Simulation summary

Th3Co3Sn2Pb (space group Amm2) by PET-OMat-S (machine-learned potential) → average volume per atom 21.6 Å3/atom
Hf2Sn2S3Te3Se2 (space group Pm) by PBE+D3(BJ) → average volume per atom 26.6 Å3/atom
hcp strontium by PET-OMAD-S (machine-learned potential) → average volume per atom 52.1 Å3/atom; vs expt.: Sr (Fm-3m): volume 56.32 Å³/atom (diffraction)
hcp magnesium (space group P63/mmc) by PET-OMAD-S (machine-learned potential) → average volume per atom 22.4 Å3/atom; vs expt.: volume 23.24 Å³/atom (diffraction)